K2NaNbSe4, thin film exposing the (100) face, about 12 Å thick (on the ordered crystal's own axes) / HSE06 / theoretical energy gap: 2.45 eV
MnPdNiGa (I-4m2, no. 119), (100) surface plane, 7.6 Å film / HISS / theoretical energy gap: 0.00 eV
Ta5Mn4Fe (P4/mmm), (101) surface, 8.9 Å film / HSE06 / theoretical energy gap: 0.00 eV
PtGaAl4 (I41/amd, no. 141), (110) surface plane, 8.4 Å film / HSE06 / theoretical energy gap: 0.00 eV
Ta2TiPt2Se10 (Cm) / LDA / theoretical energy gap: 0.00 eV
Ta3Co2Cu (P4/mmm, no. 123) / HSE12s / theoretical energy gap: 0.00 eV
TiTe2 (R-3m, no. 166) / LDA / theoretical energy gap: 0.00 eV [observed: TiTe2 (P-3m1): band gap = 0 eV (metallic, no gap)]
Hf2Co4Ga3 (C2/m, no. 12), (010) surface plane, 6.4 Å film / GGA-PBEsol / theoretical energy gap: 0.00 eV
B4AsP3 (P-43m, no. 215) / GW (G₀W₀@HSE06) / theoretical energy gap: 2.19 eV
Rh5Zn (P4/mmm, no. 123), (101) surface plane, 7.8 Å film / r²SCAN+D3(BJ)-ATM / theoretical energy gap: 0.00 eV
TiNb7 (I4/mmm, no. 139), (100) surface plane, 11.5 Å film / HSE06 / theoretical energy gap: 0.00 eV [observed: bulk Nb0.875Ti0.125 (alloy, Im-3m): band gap = 0 eV (a metal, no gap)]
IrIn2 (I4/mcm, no. 140) / HSE03+SOC / theoretical energy gap: 0.00 eV
LaSnO (P4/nmm, no. 129), (100) surface plane, 10.1 Å film / HSE06 / theoretical energy gap: 0.00 eV
GdPdSb2 (P4/nmm, no. 129) / HSE06 / theoretical energy gap: 0.00 eV
Y2ScAu (Imm2) / HSE06 / theoretical energy gap: 0.00 eV
MnFe4Ni (Amm2, no. 38) / HSE06 / theoretical energy gap: 0.00 eV
K2Li2SnTe4 (Fmm2, no. 42), (110) surface plane, 17.3 Å film / HSE06 / theoretical energy gap: 1.94 eV
MgZrSb (P4/nmm, no. 129), (100) surface plane, 10.8 Å film / HSE06 / theoretical energy gap: 0.00 eV
Nb6Ru7 (R-3m, no. 166), (10-11) surface plane, 4.4 Å film / HSE06 / theoretical energy gap: 0.00 eV
AgTeF6 (Fm-3m, no. 225) / HSE06 / theoretical energy gap: 0.00 eV
CaY2As2 (P4/mbm), (100) surface, 7.8 Å film / r²SCAN (remark: doubtful: the gap is so narrow that the bands may be crossed or inverted) / theoretical energy gap: 0.09 eV
Te2As2S (R-3m, no. 166), 2D slab, 1 layer / LDA / theoretical energy gap: 0.99 eV
HgSnS (P3m1, no. 156), (11-20) surface plane, 3.9 Å film / HSE06 / theoretical energy gap: 1.89 eV
Ta5Mo2, thin film exposing the (001) face, about 14 Å thick ({310} on the underlying cubic axes) / HSE06 / theoretical energy gap: 0.00 eV
Cd4HgS2Se3 (R3m, no. 160), (11-20) surface plane, 8.5 Å film / GGA-PBEsol / theoretical energy gap: 1.23 eV
V3Ag2 (I4/mmm, no. 139), (110) surface plane, 6.4 Å film / HSE06 / theoretical energy gap: 0.00 eV
CaTl2Br4 (C2/m), (001) surface, 15.8 Å film / GGA-PBEsol / theoretical energy gap: 3.34 eV
Sc6SnPbS (P3m1, no. 156) / HSE06 / theoretical energy gap: 0.00 eV
Cu2SnGeO6 (Pmm2, no. 25) / PBEsol+D3(BJ) / theoretical energy gap: 0.00 eV
V5W4Ru, thin film exposing the (101) face, about 9 Å thick ({510} on the underlying cubic axes), with Cr for the outermost V / LDA / theoretical energy gap: 0.00 eV
LaN2 (C2/c) / r²SCAN+SOC / theoretical energy gap: 0.00 eV
Au3In3S3Te2Se (Cm, no. 8) / GGA-PBEsol / theoretical energy gap: 0.00 eV